First-principles data

## Cd3F2Br4 (I4/mmm, No. 139)
HSE06@PBE results
theoretical smallest direct gap: 2.783 eV

## SiWO5 (I4mm, No. 107)
HSE03 results
theoretical smallest direct gap: 2.811 eV

## Al5BP6 (P3m1, No. 156)
LAK results
theoretical smallest direct gap: 1.448 eV

## SiO2 (P6422), +1.6% biaxial strain in the (0001) plane
DFT (PBE) results
theoretical smallest direct gap: 6.050 eV
expt.: unstrained SiO2 (P42/mnm): optical gap = 8.75 eV (single crystal, 290 K, optical absorption threshold)

## HfSnSSe3 (P3m1, No. 156)
GW (G0W0 from LDA) results
theoretical smallest direct gap: 1.635 eV

## hexagonal BN, +1.5% biaxial strain in the (0001) plane
TPSS results
theoretical smallest direct gap: 3.579 eV
expt.: BN (hexagonal (h-BN), P63/mmc): smallest direct gap = 6.45 eV (film, doped, 300 K, photocurrent excitation spectroscopy)

## K8SeS3 (Pm-3m, No. 221)
DFT (PBE) results
theoretical smallest direct gap: 2.242 eV

## GaAlO3 (R3c), -3% uniaxial strain along [0001]
DFT-LDA results
theoretical smallest direct gap: 3.895 eV
expt.: GaAlO3 (alloy, R-3c): band gap = 6.45 eV (film, XPS energy-loss onset)

## InAl2BN4 (Pm, No. 6)
PBE0 results
theoretical smallest direct gap: 3.904 eV

## cryolite-type Na3ScCl6, -2.4% biaxial strain in the (001) plane, other dimensions held
hybrid DFT (HSE06) results
theoretical smallest direct gap: 5.733 eV

## ZnCr2O4 (I4_1/amd, No. 141), +2.25% biaxial strain in the (001) plane
TASK results
theoretical smallest direct gap: 2.216 eV

## SiGe5 (I-4m2)
DFT (r2SCAN) results
theoretical smallest direct gap: 0.738 eV

## Au2O3 (Fdd2, No. 43)
PBE0@PBE results
theoretical smallest direct gap: 3.314 eV

## PbSnSSe (R3m, No. 160)
AM05 results
remark: doubtful: the gap is so narrow that the bands may be crossed or inverted
theoretical smallest direct gap: 0.140 eV

## beta-V2O5 (P21/m)
PBE0+D3(BJ)-ATM results
theoretical smallest direct gap: 3.932 eV
expt.: V2O5 (Pmmn): smallest direct gap = 2.3 eV (powder, diffuse reflectance)

## ZnCd3Se4 (I-42m, No. 121), -2.4% uniaxial strain along [110], other dimensions held
r²SCAN+rVV10+SOC results
theoretical smallest direct gap: 0.922 eV

## Li16Nb2N8O (R-3, No. 148), +1.5% biaxial strain in the (11-20) plane
HSE06@PBE results
theoretical smallest direct gap: 4.653 eV

## wurtzite GaAs (P6_3mc, No. 186), +2.25% shear strain between [11-20] and [1-100]
DFT (r2SCAN) results
theoretical smallest direct gap: 0.865 eV
expt.: unstrained GaAs (F-43m): band gap = 1.42 eV (300 K, bulk)

## MgCdZn2S4 (P3m1), +0.75% biaxial strain in the (0001) plane
HSE06+D3(BJ) results
theoretical smallest direct gap: 2.798 eV

## Hf2SnGeO8 (P2/m, No. 10)
GW (G0W0 from PBEsol) results
theoretical smallest direct gap: 3.708 eV

## Cu2Al2SbPCl2 (C2, No. 5)
hybrid DFT (HSE06) results
theoretical smallest direct gap: 2.312 eV

## RbAlO2 (Fd-3m)
DFT (PBE) results
theoretical smallest direct gap: 3.327 eV

## GeSc2Se2Te2, 2D sheet
HSEsol results
theoretical smallest direct gap: 1.062 eV

## In4P3As (Amm2), +4.5% shear strain between [100] and [001]
PBE+D3(BJ) results
remark: doubtful: the gap is so narrow that the bands may be crossed or inverted
theoretical smallest direct gap: 0.107 eV

## NbSeSBr2, 2D sheet
DFT (PBEsol) results
theoretical smallest direct gap: 1.453 eV

## SnGeSi2O8 (C2, No. 5)
DFT (r2SCAN) results
theoretical smallest direct gap: 4.114 eV

## LiOH (P4/nmm, No. 129), -1% biaxial strain in the (001) plane
HSE06@PBE results
theoretical smallest direct gap: 6.199 eV

## tetragonal K2SnBr6, -1% uniaxial strain along [100]
HSE06@PBE results
theoretical smallest direct gap: 2.583 eV

## AgHF2 (R-3m), at 12 GPa
GW (G0W0 from PBE) results
theoretical smallest direct gap: 3.789 eV

## TiO2 (P42/mnm), on the lattice of SnO2
hybrid DFT (HSE06) results
theoretical smallest direct gap: 2.911 eV
expt.: unstrained TiO2 (rutile, P42/mnm): smallest direct gap = 3.2 eV

## Mo4SeTe7 (Pm), -2.4% biaxial strain in the (001) plane
WC results
theoretical smallest direct gap: 0.674 eV

## GaN (P6_3/mmc, No. 194)
PBE0@PBE results
theoretical smallest direct gap: 3.548 eV
expt.: GaN (wurtzite, P63mc): band gap = 3.4 eV (at Γ)